Within PBEsol, MnBa2O3 (Immm) (constrained to the Sr2MnO3 lattice) is found to have a net magnetization of 0.50 μ_B/atom.
Within PET-OMAD-S (machine-learned potential), HfTi5Mo2Ga4 (C2/m) (+0.8% biaxial strain in the (001) plane) (remark: without LO-TO splitting) is found to have a maximum zone-center phonon frequency (no LO-TO splitting) of 295 cm⁻¹.
In2BSb3 (I-4m2) was studied in PBEsol, where its theoretical density equals 5.905 g/cc, its average nearest-neighbor distance equals 2.592 Å, its cell length a equals 4.239 Å, its c-axis lattice parameter equals 18.96 Å and its mean bond length between the B site and its 4 nearest neighbours equals 2.425 Å.
NaCl-type RbH was studied in PET-OMAD-S (machine-learned potential), where its volume per atom equals 26.1 A^3/atom. In the lab, it shows a volume of 27.35 Å³/atom (298 K, diffraction).
Cs5F4Cl (C2/m) was studied in r2SCAN, where its formation enthalpy equals -2.71 eV/atom.
Within TPSS, ZrHf3N (Pm-3m) is found to have an average DOS within approximately ±0.2 eV of the Fermi level of 0.864 states/eV per atom.
SnTi2N (R-3m) was studied in PET-MAD-S 1.6 (machine-learned potential), where its volume per atom equals 14.6 A^3/atom.
SnPbSi2Te6 (P312) was studied in LDA, where its average DOS within approximately ±0.4 eV of the Fermi level equals 0.372 states/eV per atom and its largest normal-mode wavenumber at the simulation cell's Brillouin-zone center equals 470.2 cm⁻¹.
HfBa2O4 (Pbam) was studied in r2SCAN, where its volume per atom equals 16.8 A^3/atom.
Within HSE06+BSE, PbMgC2O6 (R-3) is found to have a binding energy E_bind of the lowest momentum-direct exciton of 1.868 eV, an energy of the lowest optically active exciton of 4.733 eV and a refractive index at λ = 589 nm from the Bethe–Salpeter equation of 1.954.
Within LDA, Mg5In (P-62m) is found to have a volume per atom of 21.5 A^3/atom.
Sn3S4Te2 (P3m1) was studied in r2SCAN+rVV10, where its formation enthalpy equals -0.37 eV/atom.
Al2AuAgO4 (P-6m2) (+3% [0001] uniaxial strain) was studied in ωB97X, where its computed lowest direct band-gap energy E_dir equals 7.166 eV.
ordered Ba0.25Sr0.5Ca0.25S (P2/m) was studied in PBEsol, where its harmonic mean of the directional hole effective masses equals 0.574 m_0, its G_VRH equals 32.58 GPa, its polycrystalline Young's modulus (Hill) equals 81.05 GPa, its ν_H equals 0.244 and its polycrystalline longitudinal sound velocity equals 5.093 km s⁻¹.
Within r2SCAN+SOC, ZrTiSi4 (C2/m) is found to have an average DOS within approximately ±0.2 eV of the Fermi level of 0.554 states/eV per atom.
MgGeSe2 (P63mc) (on the lattice of MgGeS2) was studied in rVV10 (remark: without LO-TO splitting), where its maximum zone-center phonon frequency (no LO-TO splitting) equals 376 cm⁻¹.
Within PET-MAD-S 1.6 (machine-learned potential), A15 PtCr3 is found to have a volume per atom of 12.5 A^3/atom. In the lab, it shows a volume of 13.08 Å³/atom (diffraction).
Sc2CaO4 (Fd-3m) was studied in PBEsol, where its computed lowest direct band-gap energy E_dir equals 3.988 eV.
Within PBEsol, CaMg2Bi2 (P-3m1) is found to have a computed E_g of 0.51 eV.
ordered RuNiGe0.5Si0.5 (P4mm) was studied in r2SCAN, where its volume per atom equals 12.7 A^3/atom.
Within SG4, Li3PO4 (P-3m1) is found to have an electron band mass of 0.66 m_0.
Within r2SCAN-L, Hf2InGa (P4/mmm) (remark: doubtful) is found to have a mean Fermi velocity ⟨v_F⟩ of 4.289 10⁵ m/s.
Within PBEsol, Ag2Pd5Ni (P2/m) is found to have a net magnetization of 0.23 μ_B/atom.
Al7GaP3As4Sb (Pm) was studied in PBEsol+D3, where its harmonic mean of the directional hole effective masses equals 0.268 m_0.
CdMgZnSSe2 (Cc) (+0.75% uniaxial strain along [010]) was studied in PBEsol, where its computed lowest direct band-gap energy E_dir equals 1.520 eV.
Within HSE06, In2NbTi3 (P4/mmm) (P = 10 GPa) is found to have a computed E_g of 0.00 eV.
Within MS2, HfGeO4 (Cmmm) (at 5 GPa) is found to have a computed lowest direct band-gap energy E_dir of 2.042 eV.
Within DD-r2SCANH, BeZnSe2 (I-42d) (shear strain of +4.5% between the [110] and [001] directions) is found to have a computed E_g of 3.92 eV.
Within revPBE0+SOC, CaLa2TiO6 (R3) (on the lattice of CaLa2HfO6) is found to have a computed E_g of 5.94 eV.
Within HSE06, SnRu3Sc2 (P-3m1) is found to have a volume per atom of 16.1 A^3/atom.
Au2Mg2Ca (I4/mmm) was studied in PBEsol, where its lowest zone-centre optic mode frequency (negative when imaginary) equals 68.18 cm⁻¹, its ab-plane electron-phonon resistivity at 300 K equals 9.227 μΩ-cm, its c-axis electron-phonon resistivity at 300 K equals 7.550 μΩ-cm, its λ equals 0.281 and its 300 K electron mean free path equals 14.45 nm.
Within GFN1-xTB (tight binding), PbGe9 (I-4m2) is found to have a volume per atom of 25.8 A^3/atom.